* (0001)-oriented hexagonal tripotassium bismuthide surface (P6₃/mmc), 16.3 Å thick: DFT-HSE06 calculated min. direct gap 0.608 eV
* barium hexafluoronickelate(IV) (R3̄m), (112̄0) facet, 11.0 Å thick: HISS+SOC calculated min. direct gap 4.726 eV
* Ba₄PbAt₄ (C2/m): DFT-r2SCAN calculated min. direct gap 0.553 eV
* (100)-oriented BaSrW₂O₈ surface (I4̄m2), 3.9 Å thick: DFT-r2SCAN calculated min. direct gap 5.356 eV
* (100)-oriented ordered In₀.₈Ga₀.₂As surface (I4̄), 9.5 Å thick: HSEsol calculated min. direct gap 1.372 eV; vs expt.: In0.8Ga0.2As (alloy, F-43m): band gap = 0.51 eV (film, 300 K, direct; epitaxial single crystal on (100) GaAs, n = 1e17-1e18 cm-3, electroreflectance)
* PtSSe (Pm): DFT-PBEsol calculated min. direct gap 0.526 eV
* Y2CBr2 (R-3m): HSE06+D3 calculated min. direct gap 1.697 eV, direction-averaged hole mass mh (harmonic mean) 0.919 mₑ
* GaAl₃P₃As (P3m1): HISS calculated min. direct gap 2.757 eV
* 16H polytype of CdI2 (P63mc), sheet, 2 layers: rev-vdW-DF2 calculated min. direct gap 2.497 eV; vs expt.: CdI2 (4-layer polytype, P-3m1): smallest direct gap = 3.6 eV (film, 150 nm, 295 K, optical absorption)
* (010)-oriented Pb₃Sn₂SeTe₄ surface (Imm2), 12.6 Å thick: DFT-r2SCAN calculated min. direct gap 0.980 eV
* Hg₂ZnTe₃ (P3m1): DFT-HSE06 calculated min. direct gap 0.423 eV
* (110)-oriented Pb₃S₂I₂ surface (C2/m), 12.3 Å thick: HISS+SOC calculated min. direct gap 2.261 eV
* CdPo (F-43m), (110) surface, 9.5 Å film: DFT (LDA) calculated min. direct gap 0.763 eV
* In2Al2AsSb3 (P3m1), (11-20) surface, 6.6 Å film: EV93 calculated min. direct gap 0.788 eV
* YbOBr (P4/nmm), sheet, 2 layers: optB86b-vdW (remark: 4f levels left out) calculated min. direct gap 4.379 eV
* Li₂BaAs₂ (I4/mmm): HSE03 calculated min. direct gap 0.914 eV
* HfPtSe₃Te (Cm): HISS (remark: doubtful) calculated min. direct gap 0.737 eV
* 4H-plumbous iodide, freestanding sheet, 1 monolayer: r²SCAN+rVV10 calculated min. direct gap 3.280 eV; vs expt.: PbI2 (P63mc): optical gap = 2.58 eV (nanostructure, 3 layers, 3 nm, 4 K, exciton photoluminescence peak wavelength)
* (110)-oriented chalcopyrite Ga₀.₅Al₀.₅As surface, 10.0 Å thick: mBEEF calculated min. direct gap 1.679 eV
* (001)-oriented NaAlSe₂ surface (C2/m), 11.3 Å thick: HISS calculated min. direct gap 4.095 eV
* (100)-oriented Zn₂GaPN₄ surface (I4̄), 11.1 Å thick: HSEsol calculated min. direct gap 1.938 eV
* tetragonal hafnium(IV) oxide: HISS+SOC calculated min. direct gap 7.235 eV; vs expt.: HfO2 (phase not stated): smallest direct gap = 5.9 eV
* (001)-oriented thenardite-type cadmium orthosilicate surface, 8.9 Å thick: GW (G0W0@r²SCAN) calculated min. direct gap 3.503 eV
* MgSn₄ZnO₆ (Cm): HSE06+D3 calculated min. direct gap 1.683 eV, direction-averaged hole mass mh (harmonic mean) 0.565 mₑ
* KCl2 (C2/m), (010) surface, 8.7 Å film: DFT-HSE06 calculated min. direct gap 3.560 eV
* (001)-oriented pyrite-type SnN₂ surface, 10.2 Å thick: DFT-HSE06 calculated min. direct gap 1.622 eV
* (100)-oriented FrGaSSe surface (P1̄), 16.6 Å thick: DFT-HSE06 calculated min. direct gap 3.325 eV
* Ca₂Ni₃O₈ (C2/m): DFT-HSE06 calculated min. direct gap 2.767 eV
* Y₃Sc₂InN₆ (C2/m): HSE12 calculated min. direct gap 2.055 eV, direction-averaged hole mass mh (harmonic mean) 0.471 mₑ
* Ga2TeS (P63mc), sheet, 2 layers: GW (G0W0@r²SCAN) calculated min. direct gap 1.768 eV
* Rb₂MgCdF₆ (Fm3̄m): DFT-HSE06 calculated min. direct gap 7.287 eV
* (112̄0)-oriented Ga₄BAs₃Sb₂ surface (R3m), 6.0 Å thick: HISS calculated min. direct gap 0.784 eV